| crystal | space group | case | theory | remark | result | lab value |
|---|---|---|---|---|---|---|
| LiBGeO4 | I-4 | -1.2% biaxial strain in the (001) plane | r2SCAN+D3(BJ) | doubtful | hole conductivity effective mass (directional harmonic mean) 3.635 m0 | - |
| zinc-blende SnC | F-43m | - | DFT-PBEsol | - | Hill-averaged Poisson ratio 0.232; estimated Vickers hardness (empirical correlation) 13.26 GPa; polycrystalline P-wave velocity 6.077 km s⁻¹; shear sound speed (polycrystalline) 3.592 km s⁻¹; elastic Debye temperature θ_D 470.7 K | - |
| BiSbSe3 | Cm | - | PBEsol+D3(BJ) | - | calculated VBM–CBM gap 0.16 eV | - |
| cubic PbVO3 | Pm-3m | at 12 GPa | PBE+U | doubtful | magnetic moment per atom 0.20 μ_B/atom | - |
| cubic perovskite MoBaO3 | Pm-3m | - | PET-MAD-S 1.6 (machine-learned potential) | without LO-TO splitting | top zone-centre optical mode 514 cm⁻¹ | - |
| MgNaAs | P4/nmm | -1% uniaxial strain along [100] | DFT-PBEsol | - | mean atomic volume 22.6 Å3/atom | unstrained MgNaAs (P4/nmm): volume 23.18 Å³/atom (diffraction) |
| TaPb3PO8 | R3m | - | rev-vdW-DF2 | - | volumetric mass density 8.164 g cm⁻³; mean nearest-neighbour distance 1.871 Å; unit-cell parameter a 5.767 Å; lattice constant c 20.37 Å; mean bond length between the Ta site and its 4 nearest neighbours 1.852 Å | - |
| alpha-Ge3N4 | - | +2.4% uniaxial strain along [0001] | DFT (LDA) | - | electron effective mass m* 0.26 m0 | - |
| Ga2AlN3 | R3 | - | PET-MAD-S 1.6 (machine-learned potential) | - | enthalpy of formation -1.00 eV/atom | - |
| KH2PO3Te | Cm | - | SCAN | - | mean atomic volume 16.3 Å3/atom | - |
| Ru2SrBaO6 | Imm2 | +1.5% uniaxial strain along [010] | AM05 | - | density of electronic states g(E) within roughly 0.2 eV on either side of the Fermi level 0.761 states/eV per atom; spin polarization P close to the Fermi level 0.25 %; largest single-site spin moment (m_max) 0.752 Bohr magnetons | - |
| rock-salt MgSe | - | - | DFT-PBEsol | without LO-TO splitting | top zone-centre optical mode 191 cm⁻¹ | - |
| wurtzite AlN | P63mc | -0.8% uniaxial strain along [0001] | GW (G₀W₀@PBE) | - | calculated E_g^dir 5.549 eV | unstrained AlN (wurtzite, P63mc): band gap 5.9 eV (300 K) |
| LaNiO3 | R-3c | - | DFT-PBE | - | volumetric mass density 7.104 g cm⁻³; mean nearest-neighbour distance 2.051 Å; unit-cell parameter a 5.508 Å; lattice constant c 13.11 Å; mean bond length between the Ni site and its 6 nearest neighbours 1.955 Å | density 7.219 g/cm³ (rhombohedral), a = 3.859 Å (perovskite, pseudocubic lattice parameter) |
| Cd2STe | P3m1 | +4.5% biaxial strain in the (0001) plane, other dimensions held | DFT-PBEsol | doubtful: the gap is so narrow that the bands may be crossed or inverted | calculated VBM–CBM gap 0.07 eV | - |
| CdMg2ZnS3Se | Cm | -1.2% biaxial strain in the (001) plane | DFT (r2SCAN) | - | unit-cell parameter a 8.008 Å; b-axis lattice constant 7.999 Å; lattice constant c 5.768 Å; volumetric mass density 3.609 g cm⁻³; mean nearest-neighbour distance 2.413 Å; minimum first-shell coordination distance d_min of S 2.356 Å | - |
| Al2GaN3 | Immm | +0.8% uniaxial strain along [100] | DFT (r2SCAN) | - | electron effective mass m* 0.39 m0 | - |
| K3Bi2 | C2/c | - | DFT-PBEsol | - | mean bond length between the K site and its 10 nearest neighbours 3.812 Å | - |
| hexagonal BaTiO3 | P63/mmc | -2% uniaxial strain along [1-100] | DFT-PBE | without LO-TO splitting | top zone-centre optical mode 754 cm⁻¹ | unstrained BaTiO3 (P4mm): highest zone-centre phonon 515 cm⁻¹ (single crystal, Raman) |
| CuPt-ordered GaInSb2 | - | -1.5% biaxial strain in the (0001) plane | PBE+D3(BJ) | - | calculated VBM–CBM gap 0.00 eV | unstrained Ga0.5In0.5Sb (alloy, F-43m): band gap 0.34 eV |
| Sn2Ag3Ni3 | Amm2 | - | MACE-MPA-0 (machine-learned potential) | - | mean atomic volume 16.2 Å3/atom | - |
| Al3YB2N6 | P3m1 | - | PET-MAD-S 1.6 (machine-learned potential) | - | lowest zone-center optical phonon frequency (negative if imaginary) -47.97 cm⁻¹ | - |
| Mo2Ta2CN3 | C2/m | - | DFT-PBE | - | density of electronic states g(E) within roughly 0.2 eV on either side of the Fermi level 0.221 states/eV per atom | - |
| TaAlO4 | Cmc21 | +3% uniaxial strain along [001] | DFT-PBE | - | unit-cell parameter a 3.593 Å; b-axis lattice constant 16.06 Å; lattice constant c 5.176 Å; volumetric mass density 6.046 g cm⁻³; mean nearest-neighbour distance 1.851 Å; minimum first-shell coordination distance d_min of O 1.793 Å | unstrained TaAlO4 (alumotantite, Pbcn): density 7.47 g/cm³ |